Calculated properties

| Crystal | Symmetry | Case | Method | Remark | Result | measured |
|---|---|---|---|---|---|---|
| orthorhombic CdBiS2Cl | Pnma, orthorhombic | - | MACE-MPA-0+D3(BJ) (machine-learned potential) | - | atomic volume 23.5 Å^3/atom | volume 23.76 Å³/atom (293 K, diffraction) |
| monoclinic NbWS4 | Pm, monoclinic | two-dimensional structure, 2-layer | rev-vdW-DF2 | - | electronic density of states near the Fermi level (within about 0.2 eV) 0.468 states/eV per atom | - |
| LiZnP | F-43m | (110) surface, 10.2 Å film | WC | - | surface energy per unit area 0.78 J/m² | - |
| Ta2GaC | - | (10-10) film, about 8 Å thick (on the ordered crystal's own axes), with In for the outermost Ga | PBEsol | - | workfunction 4.26 eV | - |
| AlB2-type yttrium disilicide | - | (11-20) face, 4.1 Å thick film | PBEsol | - | avg. NN distance rNN 2.618 Å; film thickness t from the outermost nuclear positions 2.167 Å; minimum distance between any two atoms 2.419 Å | - |
| trigonal tellurium | P3_121, trigonal | (0001) face, 6.0 Å thick film | PBE+D3(BJ) | - | VBM depth below vacuum 5.50 eV | Te (P3121): ionisation energy 4.9 eV (photoemission threshold) |
| NiSi2 | Fm-3m | - | revPBE | - | electronic density of states near the Fermi level (within about 0.2 eV) 0.302 states/eV per atom; Fermi velocity averaged over the Fermi surface 6.927 10⁵ m/s | - |
| orthorhombic ZrSi3O8 | Cmmm, orthorhombic | (010) face, 9.5 Å thick film | PBEsol | - | avg. NN distance rNN 1.775 Å; film thickness t from the outermost nuclear positions 8.567 Å; minimum distance between any two atoms 1.675 Å | - |
| rhombohedral Y2ScGaN4 | R3m, rhombohedral | (11-20) face, 4.9 Å thick film | PET-MAD-S 1.6 (machine-learned potential) | - | surface energy per unit area 2.04 J/m² | - |
| orthorhombic CaZnF4 | Cmmm, orthorhombic | (010) face, 14.1 Å thick film | PBEsol | - | theoretical energy band gap 4.33 eV | - |
| RhCo | C2/m | - | LDA | - | net magnetic moment μ 0.96 μ_B/atom | - |
| monoclinic Ge5STe4 | Cm, monoclinic | (010) face, 8.3 Å thick film | PBE | - | theoretical smallest direct gap 0.862 eV | - |
| MoPt2-type VPt2 | Immm, orthorhombic | (001) face, 16.8 Å thick film | rev-vdW-DF2 | - | workfunction 5.45 eV | - |
| GaSe | - | sheet | PBE | - | VBM depth below vacuum 5.82 eV | - |
| orthorhombic SnGeSeTe | Pmc2_1, orthorhombic | two-dimensional structure, 1L | PBE0@PBE | doubtful | VBM depth below vacuum 4.70 eV | - |
| PdAuCuSn2 | P3m1 | - | r2SCAN | - | a-axis length 4.471 Å; c 10.99 Å; crystal density 10.55 g/cm3; avg. NN distance rNN 2.648 Å; minimum distance between any two atoms 2.598 Å | - |